With MACE-MPA-0+D3(BJ) (machine-learned potential), we obtain for trigonal CdMgSe<sub>2</sub> (P3m1) a volume of 27.6 Å³ per atom.
With HSE06, we obtain for rutile nickel fluoride (+1.6% biaxial strain in the (001) plane) a computed smallest direct gap of 5.941 eV and a largest spin moment on one atom of 1.785 μB. Experimentally, unstrained NiF2 (P42/mnm) has a band gap of 9.0 eV. Experimentally, unstrained NiF2 (rutile with small orthorhombic distortion below TN, P42/mnm) has an ordered moment of 1.96 μB (single crystal, for Ni, 10 K, high-energy nonresonant magnetic x-ray diffraction).
Calculations on CuTiS2 (P-3m1) with PBE yield a volume of 15.3 Å³ per atom.
With MACE-MPA-0 (machine-learned potential), we obtain for R8 germanium (R-3) (+1.6% biaxial strain in the (0001) plane) a volume of 21.9 Å³ per atom. In the lab, unstrained Ge (Fd-3m) shows a volume of 22.64 Å³/atom (298 K, diffraction).
Calculations on tetragonal Ga<sub>2</sub>O<sub>2</sub>Se (I4/mmm) with SevenNet-0 (machine-learned potential) (remark: without LO-TO splitting) yield a highest zone-center phonon frequency of 570 cm⁻¹.
With PET-MAD-S 1.6 (machine-learned potential), we obtain for Sc3In2N5 (I4/mmm) a bulk modulus of 193 GPa.
With PBE+D3, we obtain for ZnSe (P63/mmc) (remark: doubtful) a shear modulus (Hill average) of 9.44 GPa, a Young's modulus (Hill average) of 27.21 GPa and a Poisson's ratio (Hill average) of 0.441. Measurements on ZnSe (F-43m) find a shear modulus of 29.1 GPa and a Young's modulus of 70.3 GPa (polycrystal, CVD material). Measurements on ZnSe (sphalerite, F-43m) find a Poisson's ratio of 0.28 (CVD material).
Calculations on monoclinic Pb<sub>2</sub>S<sub>2</sub>SeZn (Cm) with LDA yield a computed band gap of 0.54 eV.
With TPSS, we obtain for tetragonal CoNiSi<sub>2</sub> (P4/mmm) a volume of 10.7 Å³ per atom.
Calculations on cubic potassium hexabromostannate (Fm-3m) (-0.8% biaxial strain in the (001) plane) with PBEsol yield an energy relative to the unstrained cell of 0.325 meV/atom and a mean in-plane stress, positive in tension of -0.163 GPa.
With HSE06@PBE, we obtain for tetragonal LuNbO<sub>8</sub>Si<sub>2</sub> (I-4m2) (+1.2% biaxial strain in the (100) plane) a computed smallest direct gap of 5.073 eV.
Calculations on rhombohedral KNbS<sub>3</sub> (R3m) with GW (G0W0@LDA) yield a computed band gap of 1.56 eV.
Calculations on Sr2MnSbO6 (I4/mmm) with PBE+U yield a volume of 13.0 Å³ per atom.
With PBEsol, we obtain for monoclinic NbO<sub>5</sub>Ta (P2<sub>1</sub>/m) (-3% biaxial strain in the (001) plane) a mean electron effective mass of 0.40 electron masses.
With r²SCAN, we obtain for In2Al3BN6 (P3m1) a mean electron effective mass of 0.26 electron masses.
With PBE+D3(BJ), we obtain for tetragonal LiOH (lithium hydroxide) (P4/nmm) (-2.4% uniaxial strain along [110], other dimensions held) a mean electronic relative permittivity of 2.391 and a long-wavelength refractive index (mean over directions) of 1.546. Experimentally, unstrained LiOH (P4/nmm) has a refractive index of 1.464 (at 589 nm).
Calculations on tetragonal B<sub>2</sub>NbTi (P4/mmm) with PET-MAD-S 1.6 (machine-learned potential) yield a volume of 12.0 Å³ per atom.
With LDA, we obtain for tetragonal AgSbSe<sub>2</sub> (silver antimony selenide) (P4/mmm) (-0.75% uniaxial strain along [110]) a density of states within about 0.2 eV of the Fermi level of 0.279 states/eV per atom, a mean Fermi velocity of 4.346 10⁵ m/s, an energy relative to the unstrained cell of 0.554 meV/atom and a uniaxial stress, positive in tension of -0.988 GPa.
Calculations on trigonal Ga<sub>2</sub>NiZn (P-3m1) with PBEsol yield a formation energy of -0.16 eV per atom.
With HSE06+D3(BJ), we obtain for spinel magnesium orthosilicate (+3.6% shear strain between [001] and [110]) a computed band gap of 6.48 eV. Experimentally, unstrained Mg2SiO4 (forsterite, Pnma) has a band gap of 8.7 eV (300 K, normal-incidence specular reflectance).
With RPBE, we obtain for orthorhombic AlIn<sub>3</sub>N<sub>6</sub>Sc<sub>2</sub> (Fmmm) (Fmmm order with 50% unlike pairs) (remark: doubtful: it includes the strain energy of another functional's geometry) a formation energy of -0.55 eV per atom.
With PET-OMAD-S (machine-learned potential), we obtain for R8 silicon (+0.5% uniaxial strain along [0001]) a lowest optical phonon at the zone centre (negative if imaginary) of 114.7 cm⁻¹.
With PBE, we obtain for trigonal GeSi<sub>4</sub>Sn (P3m1) (+1.5% uniaxial strain along [1-100], other dimensions held) (remark: without LO-TO splitting) a highest zone-center phonon frequency of 454 cm⁻¹.
With PBEsol, we obtain for a 2D sheet of Nb<sub>2</sub>SSe<sub>2</sub>Te (-1% uniaxial strain in its plane, at right angles to a shortest lattice vector) a lattice constant a of 3.438 Å, a lattice constant b of 5.924 Å, a mean distance to the nearest neighbour of 2.539 Å, a height between the outermost atoms of 3.495 Å, a shortest distance from Nb to its first shell of neighbours of 2.424 Å and a longest distance from Nb to its first shell of neighbours of 2.794 Å.